formula	space group	case	method	remark	result	lab value
HfZrVRe$_{3}$	P6$_{3}$mc	-	PBE	-	density 14.17 g/cm3; mean distance to the closest neighbouring atom 2.758 Å; a-axis lattice constant 5.300 Å; c-axis length 8.474 Å; mean Hf–neighbor distance (16 nearest neighbors) 3.118 Å; mean Zr–neighbor distance (16 nearest neighbors) 3.118 Å	-
ScAl$_{3}$N$_{4}$	Cm	Ca at the Sc position (Ca$_\text{Sc}$) (site 2 of 2), 1-in-4 replacement	PBE	-	a-axis lattice constant 21.28 Å; lattice constant b 3.237 Å; c-axis length 5.645 Å; average nearest-neighbor distance at the 4-coordinate dopant site 2.215 Å; per-atom volume change ΔV/V$_{0}$ 1.554 %	-
Ca$_{3}$MgSi$_{2}$	Pn-3m	-	PBE	-	bulk modulus B 39 GPa	-
In$_{4}$Ga$_{2}$TeSe$_{5}$	Cm	-	PBE+D3(BJ)	-	E$_{form}$ -0.45 eV atom⁻¹	-
RbO$_{3}$Cl	R3m	neutral Cl vacancy defect (v$_\text{Cl}$), relative to the pure elements, supercell of 35 atoms	PBE	-	ΔE$_{f}$ 1.26 eV	-
HfZrZn	-	(110) film, about 9 Å thick, with Mg for the outermost Zn	PBEsol	-	electron work function 4.17 eV	-
SnGeO4	P21/c	-	r2SCAN	-	computed electronic band gap 1.72 eV	-
Na$_{3}$BN$_{2}$	P2$_{1}$/c	-	HSE06	-	computed largest spacing between adjacent energy levels near the Fermi level 2.745 eV; computed highest occupied to lowest unoccupied eigenvalue gap 2.745 eV	-
ScPO$_{4}$ (scandium phosphate)	I-4	-	SevenNet-l3i5 (machine-learned potential)	-	atomic volume 22.1 Å³ per atom	ScPO4 (I41/amd): volume = 10.50 Å³/atom (diffraction)
LaYTa$_{2}$O$_{8}$	C2	Nb at the Ta position (Nb$_\text{Ta}$) (site 2 of 2), 1-in-8 replacement	B3LYP	-	computed largest spacing between adjacent energy levels near the Fermi level 5.727 eV; computed highest occupied to lowest unoccupied eigenvalue gap 5.727 eV	-
(110)-oriented cubic boron arsenide surface	-	11.8-Å-thick slab	LAK	-	E$_{vac}$ − E$_{VBM}$ 5.40 eV	-
beta-bismuth monoiodide	-	Te at the I position (Te$_\text{I}$) (site 1 of 2), 12.5% Te substitution	r²SCAN+D3(BJ)	-	a-axis lattice constant 14.39 Å; lattice constant b 4.382 Å; c-axis length 10.56 Å; average nearest-neighbor distance at the 2-coordinate dopant site 2.951 Å; per-atom volume change ΔV/V$_{0}$ -2.380 %	-
CdSnO3	C2/m	-	PBEsol	-	m$_{e}$* 0.18 m₀	-
rhombohedral Bi	R-3m	(11-20) surface, 4.6 Å film	PBE	-	average DOS within approximately ±0.2 eV of the Fermi level 0.346 states/eV per atom	-
LiGeTaO$_{5}$	Pnma	-	SevenNet-l3i5 (machine-learned potential)	-	atomic volume 12.6 Å³ per atom	LiGeTaO5 (C2/c): volume = 12.59 Å³/atom (diffraction)
ZrS$_{2}$ (zirconium disulfide)	Pca2$_{1}$	(100) slab, 12.8-Å-thick slab	LDA	-	computed electronic band gap 1.14 eV	bulk ZrS2 (1T octahedral layered, P-3m1): band gap = 1.68 eV
PbSiCS	R3m	sheet, 1 layer	HSEsol	-	computed electronic band gap 1.16 eV	-
(111)-oriented L12 TiZn$_{3}$ surface	-	4.5-Å-thick slab	WC	doubtful	average DOS within approximately ±0.2 eV of the Fermi level 0.660 states/eV per atom	-
Lu2Si2O7	C2/m	(110) surface, 5.3 Å film	PBE	-	mean distance to the closest neighbouring atom 1.739 Å; height difference between the highest and lowest nuclei in the film 4.120 Å; min. internuclear distance 1.630 Å	-
Hf$_{2}$S$_{3}$Se	P3m1	Cl at the S position (Cl$_\text{S}$) (site 3 of 3), 1-in-12 replacement	vdW-DF-cx	doubtful: it includes the strain energy of another functional's geometry	energy of substitution -0.02 eV	-
ReAg$_{2}$Cl$_{6}$	R-3	2D form, 1L nanosheet	LDA	-	conduction band minimum below the vacuum level 5.94 eV	-
PtCu$_{4}$	-	(001) thin film, roughly 13 Å in thickness, corresponding to a {110} face of the cubic parent	WC	-	average DOS within approximately ±0.2 eV of the Fermi level 0.369 states/eV per atom	-
Ga$_{4}$AsPSb$_{2}$	Pm	neutral native P interstitial (P$_\text{i}$), 32-atom simulation cell	HSE06+D3(BJ)	-	computed largest spacing between adjacent energy levels near the Fermi level 0.648 eV; computed highest occupied to lowest unoccupied eigenvalue gap 0.648 eV; M$_{tot}$ per cell 1 μB; largest atomic spin magnetic moment 0.199 μB	-
L12 PdCu$_{3}$	-	-	PBE	-	atomic volume 12.9 Å³ per atom	volume = 12.56 Å³/atom (diffraction)
(11-20)-oriented TlIn$_{2}$P$_{3}$ surface	P3m1	4.2-Å-thick slab	r2SCAN	doubtful: it includes the strain energy of another functional's geometry	surface energy per unit area 0.52 J m⁻²	-
InGa$_{2}$AlS$_{6}$	Cm	2D form, 2 layers thick	HSE06@PBE	doubtful: the k-points may have missed a band edge, or a crossing of bands	computed electronic band gap 1.88 eV	-
CaSb$_{2}$ (calcium diantimonide)	P2$_{1}$/m	Ga at the Sb position (Ga$_\text{Sb}$) (6-fold site), 1-in-16 replacement	PBEsol	-	a-axis lattice constant 4.526 Å; lattice constant b 4.275 Å; c-axis length 8.706 Å; average nearest-neighbor distance at the 6-coordinate dopant site 3.052 Å; per-atom volume change ΔV/V$_{0}$ -0.233 %	-
Al4AsP3	P-43m	-	AM05	-	computed electronic band gap 1.20 eV	-
Hg$_{3}$Te$_{2}$Br$_{2}$	I2$_{1}$3	Bi at the Te position (Bi$_\text{Te}$), 1-in-8 replacement	PBE	doubtful: the moment doesn't fit the electron count, so bands are partly filled on this k-mesh	M$_{tot}$ per cell 0.741 μB; largest atomic spin magnetic moment 0.104 μB	-
ThNi$_{2}$	Fd-3m	neutral Th vacancy defect (v$_\text{Th}$), 24-atom cell, Th-rich growth conditions	r²SCAN+rVV10	-	ΔE$_{f}$ -1.21 eV	-
HfTa4NbC6	P2/m	O substituting for C (site 1 of 4), 1 in 12	PBEsol	-	a-axis lattice constant 5.484 Å; lattice constant b 3.165 Å; c-axis length 7.732 Å; average nearest-neighbor distance at the 6-coordinate dopant site 2.337 Å; per-atom volume change ΔV/V$_{0}$ 0.293 %	-
Ag4In7Bi	Amm2	Cd substituting for In (site 2 of 5), 14.3% Cd	PBE	doubtful	average DOS within approximately ±0.4 eV of the Fermi level 0.373 states/eV per atom	-